## ordered ScTe0.2Se0.8 [Immm, no. 71]
r2SCAN meta-GGA results
modulus of rigidity: 41 GPa
modulus of elasticity: 106 GPa

## ordered ZnSe0.8S0.2 [R3m, no. 160]
r2SCAN meta-GGA results
average volume per atom: 22.1 A^3/atom

## Mn2In2O7 [Fd-3m]
r2SCAN meta-GGA results
B0: 224 GPa
measured: bulk modulus = 240 GPa (powder, high-pressure X-ray diffraction)

## Ni15ZnSi24 [P3m1, no. 156], (10-13)-oriented surface, treated as non-magnetic
r2SCAN meta-GGA results
surface energy per unit area: 1.61 J/m^2

## BaPd3Cu2 [P6/mmm]
r2SCAN+rVV10 results
B0: 112 GPa

## Y6Mg5Sn [Cmmm, no. 65], (132)-oriented surface
r2SCAN meta-GGA results
surface energy per unit area: 1.04 J/m^2

## Pd7Ag2 [P-31m, no. 162]
r2SCAN meta-GGA results
modulus of rigidity: 53 GPa
modulus of elasticity: 142 GPa

## GeAs4Te7 [P-3m1, no. 164]
r2SCAN+D4 results
density: 6.26 g/cm3
ΔE vs. competing phases: 27 meV atom⁻¹

## MnRuAs2 [Pmn21]
r2SCAN meta-GGA results
magnetic moment per atom: 0.79 μB per atom

## In3O3N [R-3m, no. 166]
HSE06 hybrid DFT results
magnetic moment per atom: 0.00 μB per atom

## B20 RuSi, substitutional Al impurity at the Si site
the study of a defect (r2SCAN, against HSE06's band edges) results
mid-gap defect formation energy in the most favourable chemical-potential limit: 0.54 eV

## RbGaGeAs4 [Pnma, no. 62]
r2SCAN+rVV10 results
average volume per atom: 25.6 A^3/atom

## EuY2O4 [Fd-3m, no. 227]
r2SCAN+rVV10 results
modulus of rigidity: 46 GPa
modulus of elasticity: 122 GPa

## Ga2SiSe [I-42d, no. 122], interstitial B atom
r2SCAN, against HSE06's band edges results
donor ionization energy ΔED from the conduction band edge: 0.66 eV
acceptor CTL w.r.t. VBM: 1.19 eV
energy separation between the deepest defect level and the nearest band edge: 0.66 eV

## hexagonal Fe3Sn, (0001)-oriented surface
r2SCAN meta-GGA results
work function φ: 4.53 eV

## α-SrSiO3 [C2/c], interstitial Ag
the study of a defect (r2SCAN, against HSE06's band edges) results
mid-gap defect formation energy in the most favourable chemical-potential limit: 1.76 eV
midgap interstitial formation energy E_form relative to the elemental phase: 1.76 eV

## Cs4ZrTe4 [P42/nmc]
r2SCAN+rVV10 results
magnetic moment per atom: 0.00 μB per atom

## Heusler Fe2TiGa, (210)-oriented surface
r2SCAN meta-GGA results
remark: perhaps lowered by a distortion
surface energy per unit area: 1.87 J/m^2

## Hf2Ti3Ge4 [P21/c], (100) surface
r2SCAN meta-GGA results
remark: on (100), with the saddle 1.00 eV below the gas
activation barrier Ea for dissociative adsorption of H2O(g) calculated with the r2SCAN functional: 0.00 eV

## ScVO3 [Pnma]
r2SCAN+U results
B0: 202 GPa

## LaGdO2 [I41/amd]
r2SCAN meta-GGA results
largest atomic magnetic moment: 6.94 Bohr magnetons
magnetization: 0.00 T
spin polarization ratio at the Fermi energy (absolute value): 0.00 %
energy change from FM to the most stable non-FM ordering: -29.9 meV per magnetic atom

## TlAc4Te3 [I4/mmm, no. 139], (100)-oriented surface
r2SCAN+rVV10 results
surface energy per unit area: 0.62 J/m^2

## InGa2N3 [Cmc21, no. 36]
r2SCAN meta-GGA results
ionisation energy of a hydrogen-like donor: 16.2 meV
effective donor Bohr radius aD: 40.2 Å
effective static dielectric constant seen by a point charge: 11.1

## Sr8Ta15SbO48 [P1, no. 1]
r2SCANh results
E_form: -3.23 eV atom⁻¹